| crystal | space group | system | functional | atomic volume [Å³/atom] | measured |
|---|---|---|---|---|---|
| CaMn2O8 | P-3m1 | - | rVV10 | 14.5 | - |
| SrRuIrGa2 | I-4m2 | - | DFT (PBEsol) | 18.7 | - |
| Ba6InGaO10 | I-42m, No. 121 | - | DFT (r2SCAN) | 17.7 | - |
| MgCuAl | Imma, No. 74 | at 5 GPa | optB88-vdW | 15.0 | - |
| BaAsF | Cmcm, No. 63 | - | DFT (PBEsol) | 23.2 | - |
| NbNiPt | C2/c, No. 15 | - | DFT (PBEsol) | 14.2 | - |
| ScInS2 | R-3m, No. 166 | - | DFT (r2SCAN) | 22.7 | - |
| Cd2Sn2PAs3 | C2 | - | DFT (PBEsol) | 27.2 | - |
| Hf2TiS6 | P-3m1 | - | rev-vdW-DF2 | 20.6 | - |
| KInSe2 | I-4m2, No. 119 | - | DFT (PBEsol) | 28.7 | KInSe2 (C2/c): volume 31.17 Å³/atom (diffraction) |
| Mg5TiSn2 | C222 | - | SOGGA | 20.7 | - |
| HfCuIn | P63mc | - | DFT (PBEsol) | 18.1 | - |